As1 Ga3 P2 (P3m1) by LDA -> Hill shear modulus 52.66 GPa, Young's modulus E in the Hill approximation 130.7 GPa, elastic stiffness c11 163.1 GPa, elastic stiffness c12 49.47 GPa, elastic stiffness c13 39.56 GPa
zinc-blende BP by r2SCAN+rVV10 -> Hill shear modulus 174.2 GPa, Young's modulus E in the Hill approximation 390.5 GPa, energy relative to the P63/mmc phase -422.2 meV per atom, Poisson's ratio νH in the Hill approximation 0.120, Vickers hardness predicted by an empirical model 26.31 GPa; vs measured: shear modulus 136 GPa, Young's modulus 324 GPa, Poisson's ratio 0.19, Knoop hardness 3200 kgf/mm² (sphalerite)
Bi1 Fe2 O6 Ti1 (R3) by CHGNet 0.3.0 (machine-learned potential) -> Hill shear modulus 34.70 GPa, Young's modulus E in the Hill approximation 94.30 GPa, elastic stiffness c11 187.5 GPa, elastic stiffness c12 108.7 GPa, elastic stiffness c13 78.78 GPa, elastic stiffness c33 128.0 GPa
Mg3 O8 Si2 Zn1 (R-3m) by SevenNet-0 (machine-learned potential) -> Hill shear modulus 99.34 GPa, Young's modulus E in the Hill approximation 250.2 GPa, elastic stiffness c11 310.1 GPa, elastic stiffness c12 113.2 GPa, elastic stiffness c13 97.19 GPa, elastic stiffness c33 323.7 GPa
W2Mo2BP (P21) by PET-MAD-S 1.6 (machine-learned potential) -> Hill shear modulus 130.0 GPa, Young's modulus E in the Hill approximation 334.7 GPa, Poisson's ratio νH in the Hill approximation 0.287, longitudinal sound velocity vl (polycrystalline) 6.060 km/s, transverse sound velocity vt of the polycrystalline aggregate 3.311 km/s, θD from the mean sound velocity 455.8 K
CuAu-ordered InGaSb2 by LDA (remark: doubtful: the k-mesh, or the interpolation on it, may be too coarse) -> Hill shear modulus 23.86 GPa, Young's modulus E in the Hill approximation 61.85 GPa, elastic stiffness c11 82.20 GPa, elastic stiffness c12 30.22 GPa, Poisson's ratio νH in the Hill approximation 0.296, Vickers hardness predicted by an empirical model 3.603 GPa
TiAl3O6 (R3) by MACE-MPA-0 (machine-learned potential) -> Hill shear modulus 110.8 GPa, Young's modulus E in the Hill approximation 283.7 GPa, elastic stiffness c11 408.1 GPa, elastic stiffness c12 168.8 GPa, elastic stiffness c13 119.2 GPa, elastic stiffness c33 327.0 GPa
Cd1 Cu2 O3 (I-4m2) by PET-OMat-S (machine-learned potential) -> Hill shear modulus 27.70 GPa, Young's modulus E in the Hill approximation 76.21 GPa, elastic stiffness c11 215.2 GPa, elastic stiffness c12 106.5 GPa, elastic stiffness c13 97.73 GPa, elastic stiffness c33 84.02 GPa
rock-salt ZrC (Fm-3m) by MACE-MPA-0 (machine-learned potential) -> Hill shear modulus 187.8 GPa, Young's modulus E in the Hill approximation 459.7 GPa, elastic stiffness c11 528.4 GPa, elastic stiffness c12 151.7 GPa, elastic stiffness c44 187.5 GPa; vs measured: shear modulus 166 GPa (isotropic average), Young's modulus 400 GPa (298 K), C11 470 GPa (roughly, at room temperature, from phonon dispersion curves), C12 98.7 GPa (single crystal, 298 K, carbon-deficient, ZrC0.89 to ZrC0.94), C44 159.3 GPa (single crystal, 298 K, carbon-deficient, ZrC0.89 to ZrC0.94)
Bi2 O1 Se2 (P4/nmm) by PET-OMat-S+D3(BJ) (machine-learned potential) -> Hill shear modulus 23.44 GPa, Young's modulus E in the Hill approximation 62.83 GPa, elastic stiffness c11 120.7 GPa, elastic stiffness c12 75.03 GPa, elastic stiffness c13 38.78 GPa, elastic stiffness c33 77.07 GPa
SrTiNi2P2 (R3m) by PET-OMat-S (machine-learned potential) -> Hill shear modulus 42.70 GPa, Young's modulus E in the Hill approximation 111.3 GPa, elastic stiffness c11 174.3 GPa, elastic stiffness c12 54.87 GPa, elastic stiffness c13 66.29 GPa, elastic stiffness c33 130.6 GPa
Fe4Ni (Fmmm) by MACE-MPA-0 (machine-learned potential) -> Hill shear modulus 73.69 GPa, Young's modulus E in the Hill approximation 196.2 GPa, Poisson's ratio νH in the Hill approximation 0.331, longitudinal sound velocity vl (polycrystalline) 6.072 km/s, transverse sound velocity vt of the polycrystalline aggregate 3.049 km/s, θD from the mean sound velocity 446.9 K
Co1 Fe4 Pd1 (Pm) by EAM (force field) (remark: doubtful: it relaxed to a cell whose proportions differ from the given one's by over 8%) -> Hill shear modulus 67.52 GPa, Young's modulus E in the Hill approximation 180.2 GPa
C3 N5 Nb8 (Pmmm) by PET-MAD-S 1.6 (machine-learned potential) -> Hill shear modulus 113.8 GPa, Young's modulus E in the Hill approximation 298.0 GPa
Ag2 Ca1 Ge1 O4 (I-42m) by PBEsol -> Hill shear modulus 8.61 GPa, Young's modulus E in the Hill approximation 25.07 GPa, elastic stiffness c11 119.0 GPa, elastic stiffness c12 94.22 GPa, elastic stiffness c13 83.88 GPa
Hg2 S1 Se1 (R3m), on the lattice of Cd2SSe by PBEsol -> Hill shear modulus 13.40 GPa, Young's modulus E in the Hill approximation 37.56 GPa, elastic stiffness c11 86.62 GPa, elastic stiffness c12 53.52 GPa, elastic stiffness c13 49.10 GPa, elastic stiffness c33 93.49 GPa